DFT results

## VP2O7 in C2/c, Ta_{V}, 1 out of 4
HSE06 results
remark: doubtful
theoretical widest gap near the Fermi level: 1.824 eV

## SrGa4O7 in Pmn21, neutral Sr interstitial, 48-atom cell, from the pure elements
LDA results
remark: doubtful: it includes the strain energy of another functional's geometry
defect formation energy: -1.52 eV

## NaCaP in F-43m
r²SCAN results
energy of formation: -1.00 eV per atom

## ordered CaAs1.75P0.25 in Cm
HSE06 results
remark: doubtful: it includes the strain energy of another functional's geometry
energy of mixing from CaAs2 and CaP2 in the P21/m structure: 6.523 meV/atom

## Ca2ZnNSb in P2_1/m
PBEsol results
energy of formation: -0.82 eV per atom

## ordered CdS0.8Se0.2 in R-3m, Vac_{S} (q = 0) (site 1 of 2), 30-atom cell, chemical potentials of the pure elements
HSE06 results
remark: doubtful: it includes the strain energy of another functional's geometry
defect formation energy: 2.83 eV

## GaAl2As3 in P6_3mc, (10-10) slab, d_slab = 10.4 Å
HSEsol results
ionization potential: 5.67 eV

## KTlInF7 in Amm2
HSE06 results
remark: doubtful: the cell and its end members may not have kept one structure
energy of mixing from KTl2F7 and KIn2F7 in the Cmmm structure: 4.325 meV/atom

## Au2HgSiSTe3 in Cm
r²SCAN results
volume: 28.6 Å³ per atom

## HfB in Cmcm, (001) slab, d_slab = 11.2 Å
r²SCAN results
work function: 3.25 eV

## VW2CN2 in P3m1, neutral C vacancy, 24-atom cell
PBEsol results
density of states within about 0.4 eV of the Fermi level: 0.401 states/eV per atom

## hexagonal C40 TiSi2, (0001) slab, d_slab = 6.5 Å
r²SCAN results
density of states within about 0.2 eV of the Fermi level: 0.740 states/eV per atom

## LaCu2Sb2Se2O4 in I4/mmm, Co substituting for Cu, 1 in 8
HSE12 results
net spin moment of the cell: 2.253 μB
largest spin moment on one atom: 2.488 μB

## In3Ga5P2As6 in P1, Pb_{Ga} (site 1 of 5), 1 out of 10
HSE06 results
theoretical widest gap near the Fermi level: 0.230 eV
theoretical gap between filled and empty levels: 0.000 eV

## AgSO4 in I-4
LDA results
remark: without LO-TO splitting
top optical phonon: 1028 cm⁻¹
expt.: AgSO4 (beta, monoclinic CuSO4-related, P21/c): highest zone-centre phonon = 1184 cm⁻¹ (powder, Raman spectroscopy)

## Y2Tl2SSe3 in P3m1, Vac_{S} (q = 0), calculated in a cell of 32 atoms
MGGAC results
theoretical widest gap near the Fermi level: 0.866 eV
theoretical gap between filled and empty levels: 0.450 eV